* Ti<sub>6</sub>AlSn(20-21) slab (space group No. 187): DFT (r2SCAN) surface energy 1.90 J/m²
* Y2IrO6 (space group P212121): DFT (r2SCAN) formation energy -2.50 eV per atom
* Nd<sub>5</sub>SnTe<sub>5</sub> (space group No. 12): r2SCAN+rVV10 (remark: 4f moments left out) net magnetic moment 0.00 μB per atom
* BaPd3Tl2 (space group P6mm): DFT (r2SCAN) shear modulus 32 GPa, Young's modulus 84 GPa
* Ag<sub>2</sub>Al<sub>2</sub>Te<sub>3</sub>Se (space group No. 5): HSE06+D3 computed least direct gap 2.20 eV, computed band gap with spin-orbit coupling 2.04 eV, density 5.47 g/cm³, energy above competing phases 21 meV/atom
* Fe<sub>6</sub>Ga (space group No. 12): DFT (r2SCAN) volume 11.9 Å³ per atom
* BiSbS<sub>3</sub> (space group No. 62): r2SCAN+rVV10 formation energy -0.38 eV per atom
* Bi<sub>3</sub>In<sub>3</sub>S<sub>8</sub>(12-32) slab (space group No. 166): r2SCAN+rVV10 surface energy 0.35 J/m²
* La<sub>3</sub>Au<sub>3</sub>Sb<sub>4</sub>(110) slab (space group No. 220): DFT (r2SCAN) ionization potential 4.60 eV
* La<sub>3</sub>YO<sub>6</sub> (space group No. 206): DFT (r2SCAN) mean surface energy of the equilibrium shape 0.78 J/m², flatness of the equilibrium shape 1, elongation of the equilibrium shape 1, sphericity of the equilibrium shape 0.85, formation energy of a 5 nm particle -3.585 eV per atom
* Sc<sub>2</sub>InN (space group No. 194): hybrid DFT (HSE06) net magnetic moment 0.00 μB per atom
* Sc<sub>3</sub>Te<sub>2</sub>S<sub>2</sub> (space group No. 12): r2SCAN+rVV10 bulk modulus 63 GPa
* SrMg<sub>3</sub>Zn<sub>12</sub>Te<sub>16</sub>(116) slab (space group No. 119): DFT (r2SCAN) surface energy 0.45 J/m²
* NdZnGa<sub>3</sub> (space group No. 119): DFT (r2SCAN) density 7.27 g/cm³, energy above competing phases 9 meV/atom, states at Fermi level 0.25 per eV per atom
* BaCu<sub>2</sub>Ga(10-17) slab (space group No. 166): DFT (r2SCAN) surface energy 0.85 J/m²
* Y<sub>3</sub>C (space group No. 12): optB86b-vdW net magnetic moment 0.00 μB per atom
* LaNi<sub>3</sub>B(010) slab (space group No. 74), no spin: r2SCAN+rVV10 surface energy 1.98 J/m²
* Mo3Ni2N (space group P4132), (211) surface, no spin: DFT (r2SCAN) work function 4.03 eV
* Y5GaSe4 (space group I4/m): DFT (r2SCAN) shear modulus 48 GPa, Young's modulus 118 GPa
* La2AlGe2 (space group C2/c), (20-1) surface: RPBE (remark: on (20−1), next to Al and La) barrier to splitting adsorbed N2 in RPBE 0.87 eV, barrier to splitting gaseous N2 in RPBE 0.51 eV, transition-state energy for splitting N2 in RPBE 0.46 eV
* Bi4Ru6O19 (space group P1): DFT (r2SCAN) shear modulus 48 GPa, Young's modulus 121 GPa
* AuIn<sub>16</sub>Ge<sub>16</sub>Te<sub>47</sub> (space group No. 8): r2SCAN+rVV10 (remark: the magnetic order is undecided) net magnetic moment 0.01 μB per atom
* La<sub>9</sub>Al<sub>5</sub>S<sub>21</sub>(11-20) slab (space group No. 173): DFT (r2SCAN) surface energy 0.74 J/m²
* PuIn3 (space group Pm-3m): DFT (r2SCAN) volume 25.1 Å³ per atom
* MnCo<sub>6</sub>Al<sub>5</sub> (space group No. 65): DFT (r2SCAN) formation energy -0.47 eV per atom
* CaBe2Ge2-type LaNi<sub>2</sub>As<sub>2</sub>: DFT (r2SCAN) formation energy -0.93 eV per atom
* B20 NiSi: DFT (r2SCAN) volume 11.1 Å³ per atom [lab value: NiSi (Pnma): volume 12.10 Å³/atom (diffraction)]
* Bi<sub>3</sub>AsTe<sub>3</sub> (space group No. 160): HSE06+D3 computed least direct gap 0.17 eV, computed band gap with spin-orbit coupling 0.00 eV, density 8.46 g/cm³, energy above competing phases 27 meV/atom
* Zn<sub>2</sub>Al<sub>2</sub>S<sub>5</sub> (space group No. 4): DFT (r2SCAN) electronic permittivity by r2SCAN 4.84
* LuGaO<sub>3</sub> (space group No. 185): hybrid DFT (HSE06) computed band gap 4.60 eV
* ZnBeGe2N4 (space group Pc), (100) surface: DFT (r2SCAN) (remark: from the mean of two faces 0.6 eV apart) semilocal ionisation energy 6.27 eV, semilocal electron affinity 3.16 eV
* Sc<sub>2</sub>PdAl (space group No. 123): DFT (r2SCAN) net magnetic moment 0.00 μB per atom